Calculated properties

| Crystal | Space group | Case | expt. | Functional | Remark | Result |
|---|---|---|---|---|---|---|
| (131)-oriented B33 HfPt surface | - | - | - | DFT (r2SCAN) | - | surface energy 2.00 J/m2 |
| Ni2Si | I4/mmm, #139 | - | - | DFT (r2SCAN) | - | net magnetic moment 0.00 μB/atom |
| α-Ga2O3 | R-3c, #167 | - | Ga2O3 (C2/m): volume 10.44 Å³/atom (273 K, diffraction) | first-order quasi-harmonic phonons in HSE06 (with r²SCAN's k-mesh correction) | - | volume at 300 K with vibrations by HSE06 9.74 Å³ per atom; share of the positive part of the expansion at 300 K that modes with a negative Grüneisen parameter cancel, by HSE06 0.00 % |
| monoclinic AlNbO4 | C2/m | - | - | DFT (r2SCAN) | - | density 4.33 g/cm³; energy above competing phases -27 meV/atom; cohesive energy 6.64 eV/atom |
| ZnSnSbP | I212121 | - | - | r²SCAN+rVV10 | - | net magnetic moment 0.00 μB/atom |
| (103)-oriented LaCuSb2 surface | P4/nmm, #129 | - | - | r²SCAN+rVV10 | - | surface energy 0.97 J/m2 |
| (10-14)-oriented Sc2SbTe surface | R-3m, #166 | - | - | r²SCAN+rVV10 | - | work function 3.55 eV |
| Pb3SnTe4 | Pm-3m, #221 | neutral v_Te defect, Te-rich | - | r²SCAN+rVV10 | - | formation energy 2.26 eV |
| BaPb3O4 | P-3m1 | - | - | DFT (r2SCAN) | - | electronic permittivity by r2SCAN 4.48 |
| (041)-oriented Ba4InO surface | Cmcm, #63 | - | - | r²SCAN+rVV10 | - | surface energy 0.46 J/m2 |
| Sr3InP3 | Pnma | - | volume 27.47 Å³/atom (diffraction) | DFT (r2SCAN) | - | volume 27.8 Å³/atom |
| LiNbO2 | P63/mmc, #194 | - | volume 9.66 Å³/atom (diffraction) | DFT (r2SCAN) | - | volume 9.5 Å³/atom |
| CaTaRh2 | P4/mmm | - | - | DFT (r2SCAN) | - | bulk modulus 122 GPa |
| (01-12)-oriented CuPaF6 surface | R-3, #148 | - | - | r²SCAN+rVV10 | may be polar | surface energy 0.74 J/m2 |
| (100)-oriented Ba4Pd3 surface | I-43d, #220 | - | - | the study of adsorption in HSE06+D4 (starting from r²SCAN's structures) | - | adsorption energy of H by HSE06+D4 -0.74 eV; adsorption energy of CO by HSE06+D4 -1.21 eV; adsorption energy of H less that of CO by HSE06+D4 0.47 eV |
| Dy3Co2In2 | Cmmm | (010) surface | - | DFT (r2SCAN) | on the Dy side of (010), nearest to Dy | barrier to splitting gaseous H2 in r2SCAN 0.018 eV |